Simulation summary

Calculations on PbZrO3 (space group R-3c) with evGW@r²SCAN yield a computed minimum direct energy gap of 3.609 eV.

Calculations on RaSrF2 (space group R-3m) with DFT-PBEsol yield an incompressibility of 35 GPa.

With PBEsol+SOC, we obtain for VAu7 (space group Fm-3m) a DOS near EF (about ±0.2 eV) of 0.703 states/eV per atom, a max. atomic spin moment ms of 2.490 μB and a max. abs. orbital moment on a single atom of 0.029 μB.

Calculations on ZrTa2C (space group Cmmm) ((001) biaxial strain, ε = +2%) with DFT-r2SCAN yield a maximum first-shell C–neighbour separation r_max of 2.466 angstrom and a strain perpendicular to the (001) plane of -0.883 %.

With DFT-PBEsol, we obtain for ordered Sr0.5Ca1.5Pt3Cu (space group R3m) a DOS near EF (about ±0.4 eV) of 0.490 states/eV per atom, a Voigt–Reuss–Hill shear modulus of 54.86 GPa, a Young's modulus (Voigt–Reuss–Hill average) of 144.1 GPa, a frequency of the highest optical mode at Γ in the computed cell of 242.9 cm-1, a ΔH_mix relative to Ca2Pt3Cu (R-3m) and Sr2Pt3Cu (R-3m) of 4.143 meV/atom and a Poisson's ratio (Voigt–Reuss–Hill average) of 0.313.

Calculations on Cs2K2BeAs2 (space group R-3m) with DFT-r2SCAN yield a lattice parameter a of 5.815 angstrom, a unit cell dimension c of 28.18 angstrom, a D_calc of 3.036 g/cm3 and an average distance from each atom to its closest neighbor of 2.938 angstrom.

With DFT-PBEsol, we obtain for GaAl3N3As (space group Cm) (at 6 GPa) (remark: without LO-TO splitting) a top zone-centre optical mode of 663 cm-1.

When WS2 (R3m) at ambient pressure is measured, the volume is 17.74 Å³/atom (diffraction). Calculations on 3R-WS2 (space group R3m) (at 6 GPa) with rev-vdW-DF2 yield a volume per atom of 16.4 Å³/atom.

With vdW-DF3-opt1, we obtain for Cu2HgSnSe3Te (space group Cm) a DOS near EF (about ±0.4 eV) of 0.179 states/eV per atom.

With DFT-PBEsol, we obtain for Ca4Cu4SbAs3 (space group I4mm) (at 5 GPa) a computed electronic band gap of 0.00 eV.

With PET-OMat-S (machine-learned potential), we obtain for La2NiSn (space group R3m) a c44 of 19.56 GPa, a Poisson's ratio (Voigt–Reuss–Hill average) of 0.173, an isotropic aggregate VP of 2.664 km s⁻¹, a vt (polycrystal) of 1.675 km s⁻¹ and a θD from the mean sound velocity of 183.9 K.

With DFT-HSE06, we obtain for InLaAg2 (space group Fm-3m) a lowest ω_opt(Γ) (< 0 if imaginary) of 79.46 cm-1.